RuCo2Ni2Si10 (space group R-3m), +2% biaxial strain in the (0001) plane by SevenNet-0 (machine-learned potential) -> volume 13.7 Å³/atom
SbNbO4 (space group Cmmm) by SevenNet-l3i5 (machine-learned potential) -> volume 13.9 Å³/atom [lab value: SbNbO4 (Pna21): volume = 13.47 Å³/atom (diffraction)]
CuCo2AlO4 (space group C2/m, No. 12), at a pressure of 6 GPa by DFT (LDA) -> volume 9.3 Å³/atom
HgFeAl4Se8 (space group F-43m, No. 216) by DFT-PBE -> volume 22.8 Å³/atom